DFT results

Ba$_2$AlNbO$_6$ in Fm-3m, -1.2% uniaxial strain along [111] / r²SCAN / lattice constant a: 7.956 Å / density: 6.470 g/cm³ / mean distance to the nearest neighbour: 2.138 Å / shortest distance from Al to its first shell of neighbours: 1.968 Å / longest distance from Al to its first shell of neighbours: 1.968 Å / mean transverse strain: 0.234 %
fergusonite LuTaO$_4$ in C2/c, -0.5% uniaxial strain along [001] / r²SCAN / lattice constant a: 6.907 Å / lattice constant b: 10.85 Å / lattice constant c: 5.000 Å / density: 9.840 g/cm³ / mean distance to the nearest neighbour: 1.952 Å / shortest distance from Ta to its first shell of neighbours: 1.861 Å [lab value: unstrained LuTaO4 (phase not stated): density = 9.75 g/cm³]
Ta$_5$Cr in C2/m, +1% uniaxial strain along [001] / r²SCAN / lattice constant a: 10.27 Å / lattice constant b: 3.187 Å / lattice constant c: 6.593 Å / density: 15.53 g/cm³ / mean distance to the nearest neighbour: 2.727 Å / shortest distance from Ta to its first shell of neighbours: 2.689 Å
VW$_2$MoSi$_8$ in P4/mmm / r²SCAN / lattice constant a: 3.186 Å / lattice constant c: 15.60 Å / density: 7.754 g/cm³ / mean distance to the nearest neighbour: 2.561 Å
Cd$_2$ZnS$_2$Te in I-4m2 / HSE / lattice constant a: 4.207 Å / lattice constant c: 17.88 Å / density: 5.058 g/cm³ / mean distance to the nearest neighbour: 2.525 Å / mean distance from S to its 4 nearest neighbours: 2.488 Å
AlBAsSb in Pmm2, +1.5% uniaxial strain along [001] / r²SCAN / lattice constant a: 3.792 Å / lattice constant b: 3.840 Å / lattice constant c: 5.750 Å / density: 4.651 g/cm³ / mean distance to the nearest neighbour: 2.302 Å / shortest distance from B to its first shell of neighbours: 2.225 Å
Cs$_2$NaInH$_6$ in Fm-3m / r²SCAN / lattice constant a: 8.855 Å / density: 3.920 g/cm³ / mean distance to the nearest neighbour: 2.256 Å
AlP in P4$_2$/mnm, -1.5% uniaxial strain along [001] / r²SCAN / lattice constant a: 6.666 Å / lattice constant c: 3.835 Å / density: 2.259 g/cm³ / mean distance to the nearest neighbour: 2.341 Å / shortest distance from P to its first shell of neighbours: 2.341 Å / longest distance from P to its first shell of neighbours: 2.385 Å [lab value: unstrained AlP (cubic, F-43m): density = 2.4 g/cm³ (300 K)]
GeSi$_7$ in P-4m2, -3% uniaxial strain along [001] / r²SCAN / lattice constant a: 3.898 Å / lattice constant c: 10.59 Å / density: 2.777 g/cm³ / mean distance to the nearest neighbour: 2.352 Å / shortest distance from Ge to its first shell of neighbours: 2.378 Å / longest distance from Ge to its first shell of neighbours: 2.378 Å
Ru$_2$CuAl$_3$ in Cmmm / r²SCAN / lattice constant a: 4.126 Å / lattice constant b: 12.50 Å / lattice constant c: 3.050 Å / density: 7.319 g/cm³ / mean distance to the nearest neighbour: 2.537 Å / shortest distance from Al to its first shell of neighbours: 2.504 Å
HgP$_2$ in P-3m1 / r2SCAN+rVV10 / lattice constant a: 3.263 Å / lattice constant c: 7.434 Å / density: 6.360 g/cm³ / mean distance to the nearest neighbour: 2.587 Å
PbCd$_3$Se$_4$ in I-42m / r²SCAN / lattice constant a: 6.331 Å / lattice constant c: 12.52 Å / density: 5.695 g/cm³ / mean distance to the nearest neighbour: 2.697 Å / mean distance from Se to its 4 nearest neighbours: 2.736 Å
MgZn3Se4 in Pm / r²SCAN / lattice constant a: 6.642 Å / lattice constant b: 4.048 Å / lattice constant c: 7.030 Å / density: 4.712 g/cm³ / mean distance to the nearest neighbour: 2.465 Å / β of the conventional cell: 90.03 °
W in Im-3m, +0.5% uniaxial strain along [111] / r²SCAN / lattice constant a: 3.170 Å / density: 19.16 g/cm³ / mean distance to the nearest neighbour: 2.741 Å / shortest distance from W to its first shell of neighbours: 2.741 Å / longest distance from W to its first shell of neighbours: 2.758 Å / mean transverse strain: -0.171 % [lab value: unstrained W (Im-3m): density = 19.3 g/cm³ (bulk); unstrained W (bcc, Im-3m): a = 3.163 Å]
SiSe$_2$ in C2/c / r2SCAN+D3(BJ) / lattice constant a: 8.330 Å / lattice constant b: 9.691 Å / lattice constant c: 5.840 Å / density: 3.674 g/cm³ / mean distance to the nearest neighbour: 2.280 Å / mean distance from Se to its 2 nearest neighbours: 2.280 Å [lab value: SiSe2 (Ibam): density = 3.65 g/cm³]
ZrSHCl in R3m, -2.4% uniaxial strain along [1-100] / r2SCAN+D3(BJ) / lattice constant a: 3.440 Å / lattice constant c: 19.23 Å / density: 3.976 g/cm³ / mean distance to the nearest neighbour: 2.275 Å / shortest distance from Cl to its first shell of neighbours: 2.598 Å / longest distance from Cl to its first shell of neighbours: 2.698 Å
anti-ThCr2Si2-type Gd$_2$BiO$_2$, +1% biaxial strain in the (001) plane / GGA-PBEsol / lattice constant a: 3.910 Å / lattice constant c: 13.39 Å / density: 9.011 g/cm³ / mean distance to the nearest neighbour: 2.511 Å / shortest distance from Gd to its first shell of neighbours: 2.250 Å / longest distance from Gd to its first shell of neighbours: 2.250 Å [lab value: unstrained Gd2BiO2 (I4/mmm): a = 3.918 Å (powder)]
2H-WSe$_2$ / HSE06+D3 / lattice constant a: 3.266 Å / lattice constant c: 13.13 Å / density: 9.359 g/cm³ / mean distance to the nearest neighbour: 2.514 Å / shortest distance from W to its first shell of neighbours: 2.514 Å / longest distance from W to its first shell of neighbours: 2.514 Å [lab value: a = 3.286 Å (2H), density = 9.2 g/cm³ (hexagonal, 298 K)]
TiSiC$_2$ in R3m / r²SCAN / lattice constant a: 3.184 Å / lattice constant c: 16.03 Å / density: 3.540 g/cm³ / mean distance to the nearest neighbour: 1.930 Å / shortest distance from Si to its first shell of neighbours: 1.897 Å / longest distance from Si to its first shell of neighbours: 1.927 Å
Bi3SbS4Br4 in P1, -1.2% biaxial strain in the (100) plane / r2SCAN+D3(BJ) / lattice constant a: 6.421 Å / lattice constant b: 7.229 Å / lattice constant c: 7.884 Å / density: 6.013 g/cm³ / mean distance to the nearest neighbour: 2.716 Å / shortest distance from Sb to its first shell of neighbours: 2.477 Å
La$_6$Te$_4$SO in C2/m, at 2 GPa / r²SCAN / lattice constant a: 23.32 Å / lattice constant b: 4.220 Å / lattice constant c: 7.347 Å / density: 6.728 g/cm³ / mean distance to the nearest neighbour: 2.957 Å / shortest distance from O to its first shell of neighbours: 2.653 Å
MgScTiCSn in Pmmm, +0.75% uniaxial strain along [010] / r²SCAN / lattice constant a: 4.272 Å / lattice constant b: 4.391 Å / lattice constant c: 4.508 Å / density: 4.867 g/cm³ / mean distance to the nearest neighbour: 2.357 Å / shortest distance from Ti to its first shell of neighbours: 2.136 Å
chalcopyrite MgSiN2 in I-42d, +1% biaxial strain in the (001) plane / r²SCAN / lattice constant a: 4.633 Å / lattice constant c: 7.890 Å / density: 3.153 g/cm³ / mean distance to the nearest neighbour: 1.839 Å / shortest distance from Si to its first shell of neighbours: 1.751 Å / longest distance from Si to its first shell of neighbours: 1.751 Å [lab value: unstrained MgSiN2 (Pna21): density = 3140 kg/m³ (ceramic, 300 K)]
NbRhCu$_4$ in F-43m / r²SCAN / lattice constant a: 6.722 Å / density: 9.839 g/cm³ / mean distance to the nearest neighbour: 2.508 Å / shortest distance from Rh to its first shell of neighbours: 2.786 Å / longest distance from Rh to its first shell of neighbours: 2.911 Å
Nb$_2$MoZn in P4/mmm / r²SCAN / lattice constant a: 3.282 Å / lattice constant c: 6.091 Å / density: 8.787 g/cm³ / mean distance to the nearest neighbour: 2.771 Å
Hf5Hg in P4/mmm / r²SCAN / lattice constant a: 3.170 Å / lattice constant c: 13.10 Å / density: 13.79 g/cm³ / mean distance to the nearest neighbour: 3.113 Å
n = 3 Ruddlesden–Popper Sr$_4$Ti$_3$O$_{10}$ / r²SCAN / lattice constant a: 3.905 Å / lattice constant c: 28.14 Å / density: 5.062 g/cm³ / mean distance to the nearest neighbour: 2.107 Å / shortest distance from O to its first shell of neighbours: 1.946 Å / longest distance from O to its first shell of neighbours: 1.989 Å [lab value: a = 3.9, c = 28.1 Å (Ruddlesden-Popper)]
CaPd$_3$Ge in P4mm / r²SCAN / lattice constant a: 4.096 Å / lattice constant c: 5.528 Å / density: 7.734 g/cm³ / mean distance to the nearest neighbour: 2.520 Å
CuPt-ordered InAlP$_2$ in R3m, -3% biaxial strain in the (0001) plane / r²SCAN / lattice constant a: 3.897 Å / lattice constant c: 20.06 Å / density: 3.848 g/cm³ / mean distance to the nearest neighbour: 2.386 Å / shortest distance from P to its first shell of neighbours: 2.347 Å / longest distance from P to its first shell of neighbours: 2.545 Å
AlBN$_2$ in Pmc2$_1$ / r²SCAN / lattice constant a: 2.825 Å / lattice constant b: 5.003 Å / lattice constant c: 4.554 Å / density: 3.395 g/cm³ / mean distance to the nearest neighbour: 1.659 Å / shortest distance from B to its first shell of neighbours: 1.558 Å
GeS2 in Fdd2 / GGA-PBEsol / lattice constant a: 11.00 Å / lattice constant b: 22.55 Å / lattice constant c: 7.975 Å / density: 2.754 g/cm³ / mean distance to the nearest neighbour: 2.229 Å / shortest distance from S to its first shell of neighbours: 2.228 Å [lab value: a = 11.66, b = 22.34, c = 6.86 Å (diffraction, on the paper's own axes), density = 3.01 g/cm³ (orthorhombic, 298 K)]
Cr3Si-type Nb$_3$Rh / r²SCAN / lattice constant a: 5.148 Å / density: 9.292 g/cm³ / mean distance to the nearest neighbour: 2.650 Å [lab value: a = 5.137 Å (A15)]